First-principles data

Pb3Te4 in C2/m / hybrid DFT (HSE06) (remark: without LO-TO splitting) / highest zone-center phonon: 182 cm⁻¹
AgMnTe2 in R3m / SevenNet-l3i5 (machine-learned potential) (remark: not the ground state; without LO-TO splitting) / highest zone-center phonon: 177 cm⁻¹
ScGaAl2O6 in P-3m1 / SevenNet-l3i5+D3(BJ) (machine-learned potential) (remark: without LO-TO splitting) / highest zone-center phonon: 745 cm⁻¹
C12H6Se6 in C2/c / r²SCAN+D3(BJ) (remark: without LO-TO splitting) / highest zone-center phonon: 3223 cm⁻¹
Cd4S3Te in Pm / Stillinger-Weber (force field) (remark: without LO-TO splitting) / highest zone-center phonon: 372 cm⁻¹
Zr2V3Cr in R-3m / PET-OMat-S (machine-learned potential) (remark: without LO-TO splitting) / highest zone-center phonon: 284 cm⁻¹
La3Ga in P4/mmm / DFT-LDA (remark: without LO-TO splitting) / highest zone-center phonon: 137 cm⁻¹
Fe5PtCoNi3 in P4mm / PET-OMat-S (machine-learned potential) (remark: without LO-TO splitting) / highest zone-center phonon: 275 cm⁻¹
Co2AuSn in P4/mmm, -1% biaxial strain in the (100) plane / DFT (PBEsol) (remark: without LO-TO splitting) / highest zone-center phonon: 245 cm⁻¹
Li2MgSnTe4 in I-4 / PET-OMat-S (machine-learned potential) (remark: without LO-TO splitting) / highest zone-center phonon: 300 cm⁻¹
CsLi3S2 in P-4m2 / SevenNet-0 (machine-learned potential) (remark: without LO-TO splitting) / highest zone-center phonon: 310 cm⁻¹
HfPo in P63/mmc / HISS (remark: without LO-TO splitting) / highest zone-center phonon: 144 cm⁻¹
Sn3CuPd2 in R-3c / SevenNet-l3i5 (machine-learned potential) (remark: without LO-TO splitting) / highest zone-center phonon: 206 cm⁻¹
Ti3W3CN5 in P3m1 / PET-OMat-S (machine-learned potential) (remark: without LO-TO splitting) / highest zone-center phonon: 704 cm⁻¹
hexagonal La2O3 in P-3m1, +2% biaxial strain in the (11-20) plane, other dimensions held / DFT (PBEsol) (remark: without LO-TO splitting) / highest zone-center phonon: 424 cm⁻¹; vs lab value: unstrained La2O3 (P-3m1): highest zone-centre phonon 408 cm⁻¹ (single crystal, Raman spectroscopy)
KSbF4 in C2 / DFT (PBEsol) (remark: without LO-TO splitting) / highest zone-center phonon: 465 cm⁻¹